Simulation summary

RPA@r²SCAN run on rhombohedral Na₂GeTeO₆ in R3̄ finished: formation energy = -1.61 eV/atom
DFT-HSE06 run on tetragonal Ba₂SbZnN in P4/mmm (remark: doubtful: it includes the strain energy of another functional's geometry) finished: formation energy = -0.30 eV/atom
DFT-PBEsol run on orthorhombic HfTi₃O₈ in C222 finished: formation energy = -3.22 eV/atom
DFT-HSE06 run on pyrochlore Lu₂Zr₂O₇ finished: formation energy = -3.57 eV/atom
DFT (LDA) run on ZnCd4S2Te3 in R3m finished: formation energy = -0.47 eV/atom
rev-vdW-DF2 run on triclinic HgAsAlSeTe₃ in P1 finished: formation energy = -0.25 eV/atom
WC run on TiSiO4 in C2221 (remark: doubtful: it includes the strain energy of another functional's geometry) finished: formation energy = -2.88 eV/atom
rVV10 run on orthorhombic Zr₄Nb₄SnGe₃ in Amm2 (remark: doubtful: it includes the strain energy of another functional's geometry) finished: formation energy = -0.50 eV/atom
DFT-PBEsol run on monoclinic SnPbBe₂SeTe₃ in Pm finished: formation energy = -0.26 eV/atom
DFT (LDA) run on tetragonal YAg₅Sb in P4/mmm finished: formation energy = 0.01 eV/atom
N12 run on monoclinic Sr₂PdPtH₈ in C2/m (remark: doubtful: it includes the strain energy of another functional's geometry) finished: formation energy = -0.31 eV/atom
rev-vdW-DF2 run on orthorhombic La₂YSc in Pmmm finished: formation energy = 0.04 eV/atom
optB88-vdW run on Mg3Cd in Pm-3m finished: formation energy = -0.07 eV/atom [measured: Mg3Cd (P63/mmc): formation enthalpy -22.6 kJ/mol (298 K)]
r²SCAN+rVV10 run on tetragonal LaIr₂GeSi in I4mm finished: formation energy = -1.02 eV/atom
DFT-HSE06 run on NaScMnCl6 in P312 finished: formation energy = -2.03 eV/atom
rev-vdW-DF2 run on triclinic AgCuCdSnSe₂S₂ in P1 (remark: doubtful: it includes the strain energy of another functional's geometry) finished: formation energy = -0.38 eV/atom
DFT-PBEsol run on Fe2Pd2Al in R-3m finished: formation energy = -0.28 eV/atom
DFT (LDA) run on cubic Ni₂SiO₄ in Fd3̄m (remark: doubtful: it includes the strain energy of another functional's geometry) finished: formation energy = -1.69 eV/atom [measured: formation enthalpy -2.058 eV/atom (powder, 298.15 K)]
HSE06+D3(BJ) run on monoclinic In₂Sb₂SeSTe₄ in Cm finished: formation energy = -0.35 eV/atom
SCAN run on orthorhombic WNbSi in Pmmn finished: formation energy = -0.37 eV/atom
r²SCAN+rVV10 run on trigonal PbCdSe₂ in P3m1 finished: formation energy = -0.59 eV/atom
DFT-PBEsol run on tetragonal HfInSe in P4/nmm finished: formation energy = -0.67 eV/atom
DFT-HSE06 run on monoclinic Zn₃NCl₂I in Pm (remark: doubtful: it includes the strain energy of another functional's geometry) finished: formation energy = -0.69 eV/atom
DFT-r2SCAN run on rhombohedral Sc₂Pd₃Sn₂ in R3m finished: formation energy = -0.90 eV/atom